formula, space group, case, theory, result, experiment
MnFeCo6, Amm2, "wavelength: 633, thickness: 10", r²SCAN, "minimum plasma energy over polarizations 6.44 eV; principal plasma energy ratio ħω_p,mid/ħω_p,max 1", -
MgZnTeSe, "R3m, no. 160", "temperature: 300, mass of: Zn, mass: 112.4", "Boltzmann equation in r2SCAN+rVV10, with Zn's mass set to 112.4", "Tr(κph)/3 at T = 300 K from the phonon Boltzmann equation at the r2SCAN level, with one atomic species assigned a different mass 11.12 W m⁻¹ K⁻¹; phonon thermal conductivity κph in the highest-κ direction at 300 K, from the Boltzmann equation with r2SCAN and a modified mass for one element 12.13 W m⁻¹ K⁻¹; κ_lat along the lowest-conductivity axis (T = 300 K, BTE, r²SCAN, mass of one atomic species changed) 9.12 W m⁻¹ K⁻¹; ratio of κph along the most conductive direction to that along the least conductive at 300 K with one element assigned a different mass (Boltzmann transport, r²SCAN meta-GGA) 1.33; direction-averaged κL at 300 K without isotope scattering (r2SCAN phonon BTE, modified atomic mass for one element) 11.76 W m⁻¹ K⁻¹; average phonon linewidth-to-frequency ratio at 300 K from the r2SCAN Boltzmann transport equation with the mass of one element modified 0.87 %", -
Cs2SnBr6, Fm-3m, -, phonons at Γ and the response to a field (r2SCAN), ε_static as supplied to AMSET 5.9; effective polar-optical-phonon (POP) energy 12 meV, -
Bi2OSe2, "P4/nmm, no. 129", -, vdW-DF-cx, theoretical direct gap Eg^dir 0.78 eV, -
cubic ZrO2, -, -, r2SCAN+rVV10, heat of formation -3.8 eV atom⁻¹, "ZrO2 (monoclinic, P21/c): formation enthalpy = -261.5 kcal/mol (298 K)"
K3SiTe3, "C2/m, no. 12", -, "strained cells' levels (r2SCAN, without spin-orbit coupling)", deformation potential Ξ of the conduction band 0.4 eV, -
Ta2V3Si, P63/mmc, -, r²SCAN, theoretical density 10.32 g/cm³; E_compound − E_competing phases 36 meV per atom; cohesive energy (E_coh) 6.11 eV atom⁻¹; DOS at EF 0.91 per eV per atom, -
Ag4SiO4, "P4_2/n, no. 86", -, HSEsol, volume per atom 14 Å^3/atom, volume = 14.75 Å³/atom (diffraction)